Simulation summary

HSE06 gives KHCl2 (C2/c) a theoretical band gap of 6.73 eV.
PET-OMat-S (machine-learned potential) predicts that ScCuMnGe2 (I-4m2) (on the lattice of YCuMnGe2) has a lowest optical phonon at the zone centre (negative if imaginary) of 72.42 cm⁻¹.
HLE17 gives PtCdF6 (R-3) a theoretical band gap of 2.69 eV.
PBEsol predicts that Au5InP (P4/mmm) (remark: without LO-TO splitting) has a highest zone-center phonon frequency of 201 cm-1.
r²SCAN+D3(BJ)-ATM gives AsP5 (Cm) a formation energy of 0.03 eV/atom.
PBEsol gives VCu2 (Cmcm) a formation energy of 0.16 eV/atom.
In the lab, unstrained Zn2SiO4 (R-3) shows a volume of 12.52 Å³/atom (diffraction). rigid-ion Morse (force field) gives Zn2SiO4 (I-42m) (+1% uniaxial strain along [001]) a volume of 12.3 Å³/atom.
PBEsol gives Ga2SSe2 (Imm2) a bulk modulus of 33 GPa.